Simulation summary

At the LDA level, ordered GaSe0.5S0.5 [R3m, rhombohedral] (+0.5% [1-100] uniaxial strain) shows a volume of 22.2 Å³ per atom. According to rigid-ion Morse (force field), SiGeO4 [Cm] (remark: doubtful) has a volume of 19.6 Å³ per atom. At the SCAN level, ordered Ga0.2Al0.8Sb [I-4m2, tetragonal] shows a hole mass (harmonic mean over directions) of 0.156 m_e. According to HISS, Ti3N2 [R-3m, rhombohedral] (lattice fixed to that of Hf3N2) has a density of states within about 0.2 eV of the Fermi level of 0.253 states/eV per atom. At the MS1 level, Cs4H4TeS3 [Cm, monoclinic] (remark: doubtful: it includes the strain energy of another functional's geometry) shows an energy of formation of -0.68 eV per atom. At the r2SCAN level, TaNi6Cu [P-6m2] shows a resistivity from phonons at 300 K (in the basal plane) of 25.41 μΩ cm, a resistivity from phonons at 300 K (along c) of 27.26 μΩ cm, an electron-phonon coupling constant λ of 0.119 and an electrons' mean free path at 300 K of 10.22 nm. According to PBEsol+D3, NaAlSe2 [R-3m] (remark: without LO-TO splitting) has a top optical phonon of 390 cm⁻¹. At the HSEsol level, BaLa [P-6m2] shows a lowest optical phonon at the zone centre (negative if imaginary) of 37.06 cm⁻¹. At the HSE06 level, Mg3Zn3S2Te3Se [Cm] shows an energy of formation of -0.96 eV per atom. According to HSE06, LaNi2PC [Cmcm, orthorhombic] has a density of states within about 0.2 eV of the Fermi level of 0.547 states/eV per atom. At the HSE06 level, Mg7S2Se3Te2 [R3m, rhombohedral] shows a calculated band gap of 2.23 eV. At the PBEsol level, MgRh2PtB [P4/mmm, tetragonal] shows a bulk modulus of 199 GPa. According to r2SCAN, Pb3ZnSn2Te6 [Amm2, orthorhombic] (lattice fixed to that of Pb3CdSn2Te6) has a lowest optical phonon at the zone centre (negative if imaginary) of -100.3 cm⁻¹. In experiments on BaCO3 (Pnma), the volume is 15.22 Å³/atom (diffraction). According to vdW-DF3-opt2, monoclinic barium carbonate has a volume of 15.5 Å³ per atom. According to LDA, MgZnPb2Br8 [C2/m, monoclinic] has an energy of formation of -1.50 eV per atom. According to r2SCAN, AuCuIn4 [P4/mmm, tetragonal] ((110) in-plane biaxial strain of +0.5%) has a volume of 22.4 Å³ per atom.